{"compound": "rhombohedral CdInPSe", "space_group": "R3m", "method": "HISS", "mean atomic volume [Å³ per atom]": 26.7}
{"compound": "Li3AgI4", "space_group": "I-42m", "method": "SevenNet-0 (machine-learned potential)", "mean atomic volume [Å³ per atom]": 34.0}
{"compound": "cubic NiAlGe", "space_group": "F-43m", "system": "+0.8% uniaxial deformation along [110]", "method": "rev-vdW-DF2", "mean atomic volume [Å³ per atom]": 15.2}
{"compound": "hexagonal ZrTi5O6", "space_group": "P-62m", "method": "AM05", "mean atomic volume [Å³ per atom]": 10.4}
{"compound": "rhombohedral NiPtF6", "space_group": "R-3", "method": "PBEsol", "mean atomic volume [Å³ per atom]": 11.9, "lab value": "volume = 12.00 Å³/atom (diffraction)"}
{"compound": "hexagonal Rb2AgAuS2", "space_group": "P-6m2", "method": "r²SCAN", "mean atomic volume [Å³ per atom]": 26.9}
{"compound": "L11 PtPd", "space_group": "R-3m", "method": "BLYP", "mean atomic volume [Å³ per atom]": 16.5}
{"compound": "tetragonal In2SbBi", "space_group": "P-4m2", "method": "PET-OMAD-S (machine-learned potential)", "mean atomic volume [Å³ per atom]": 36.2}
{"compound": "hexagonal Ca2ZnTe3", "space_group": "P6_322", "method": "HSE12", "mean atomic volume [Å³ per atom]": 29.9}
{"compound": "rhombohedral Rb3Al2GaBi3H3", "space_group": "R3", "system": "+1% uniaxial deformation along [1-100]", "method": "r²SCAN", "mean atomic volume [Å³ per atom]": 28.2}
{"compound": "cubic BaSrAuAg", "space_group": "F-43m", "method": "WC", "mean atomic volume [Å³ per atom]": 28.1}
{"compound": "tetragonal indium antimonide", "space_group": "P4_2/mnm", "method": "PBEsol", "mean atomic volume [Å³ per atom]": 36.7, "lab value": "InSb (F-43m): volume = 33.98 Å³/atom (diffraction)"}
{"compound": "Fe3SnAl2", "space_group": "P4/mmm", "method": "r²SCAN", "remark": "doubtful: it relaxed to a cell whose proportions differ from the given one's by over 8%", "mean atomic volume [Å³ per atom]": 14.0}
{"compound": "rhombohedral Ta2GaGe", "space_group": "R3m", "method": "PET-OMAD-S (machine-learned potential)", "mean atomic volume [Å³ per atom]": 16.5}
{"compound": "cubic Sc6Al2CN", "space_group": "Fm-3m", "system": "-2.4% uniaxial deformation along [111]", "method": "MS1", "mean atomic volume [Å³ per atom]": 17.7}
{"compound": "W4Rh", "space_group": "I4/mmm", "method": "PBEsol", "mean atomic volume [Å³ per atom]": 15.4}